Computed values

Measurements on Mg0.5Zn0.5O (alloy) find a band gap of 4.5 eV (film). HSE06@PBE gives ordered Mg<sub>0.5</sub>Zn<sub>0.5</sub>O in No. 115 (under biaxial strain of -2.4% in the (110) plane, other dimensions fixed) a calculated E<sub>gap</sub> of 3.8 eV.

DFT (PBEsol) gives γ′-Ni3Al in Pm-3m (at 16 GPa) a V/N of 10 Å³ per atom.

DFT (LDA) gives MoSSe in No. 187 (remark: doubtful: it includes the strain energy of another functional's geometry) a ΔH<sub>f</sub> of -0.9 eV atom⁻¹.

PET-OMAD-S (machine-learned potential) predicts that ordered In<sub>0.25</sub>Ga<sub>0.75</sub>N in No. 6 (uniaxial [010] strain of +2%) has an E<sub>strain</sub> of 3.407 meV per atom and an axial stress under uniaxial loading (tensile positive) of 4.348 GPa.

Experiment gives Ga2Se3 (phase not stated) a formation enthalpy of -405.85 kJ/mol (298 K). DFT (r2SCAN) predicts that gallium(III) selenide (Ga<sub>2</sub>Se<sub>3</sub>) in No. 178 (remark: doubtful: it includes the strain energy of another functional's geometry) has a ΔH<sub>f</sub> of -0.7 eV atom⁻¹.

DFT (PBEsol) predicts that ordered Ga<sub>0.5</sub>Al<sub>0.5</sub>As in No. 8 (uniaxial [100] strain of -0.75%) has a calculated E<sub>gap</sub> of 1.0 eV.

DFT (r2SCAN) gives Mn<sub>2</sub>LiO<sub>3</sub> in No. 15 (remark: not the ground state) a density of states within about 0.4 eV of the Fermi energy of 0.262 states/eV per atom, a spin polarization near E<sub>F</sub> of 81.74 % and a largest local spin magnetic moment μ<sub>spin</sub> of 3.956 μB.

r2SCAN+D3(BJ) gives In4Ga4SSe7 in Pm (-1.2% uniaxial strain along [010]) a unit cell dimension a of 6.698 Å, a b lattice parameter of 3.813 Å, a c-axis length of 16.56 Å, a density of 5.194 g cm⁻³, an average nearest-neighbor distance ⟨d<sub>NN</sub>⟩ of 2.527 Å and a shortest In nearest-neighbour distance of 2.602 Å.

DFT (PBEsol) gives AlCuNi in No. 156 an electronic density of states at the Fermi level N(E<sub>F</sub>) of 0.496 states/eV per atom and a mean Fermi speed of 5.246 10⁵ m/s.

mBJ predicts that Pb2GeSiO8 in Cmm2 (on the lattice of Sn2GeSiO8) has a calculated smallest direct gap of 1.688 eV.

DFT (PBE) predicts that Ag3Cu3N2 in P-4m2 (-1.5% uniaxial strain along [110]) has a V/N of 17 Å³ per atom.

DFT (PBEsol) gives FeInSe<sub>2</sub> in No. 140 (remark: doubtful) a calculated E<sub>gap</sub> of 0.0 eV.

DFT (r2SCAN) predicts that Ta2NbVO10 in Pm (at 3 GPa) has a unit cell dimension a of 3.894 Å, a b lattice parameter of 3.761 Å, a c-axis length of 12.65 Å, a density of 5.966 g cm⁻³, an average nearest-neighbor distance ⟨d<sub>NN</sub>⟩ of 1.832 Å and a shortest O nearest-neighbour distance of 1.602 Å.

In the lab, KNbO3 (R3m) at ambient pressure shows a highest zone-centre phonon of 600 cm⁻¹ (A1(TO) frequency). DFT (r2SCAN) predicts that rhombohedral KNbO3 in R3m (at 6 GPa) (remark: without LO-TO splitting) has a highest Γ-point phonon frequency of 585 cm-1.

DFT (LDA) predicts that Nb<sub>2</sub>HfBa<sub>3</sub>O<sub>9</sub> in No. 123 (remark: doubtful: it includes the strain energy of another functional's geometry) has a ΔH<sub>f</sub> of -3.5 eV atom⁻¹.

DFT (PBEsol) predicts that palladium diphosphide (PdP<sub>2</sub>) in No. 15 (+1% equibiaxial strain in (001)) (remark: doubtful) has a calculated smallest direct gap of 0.717 eV.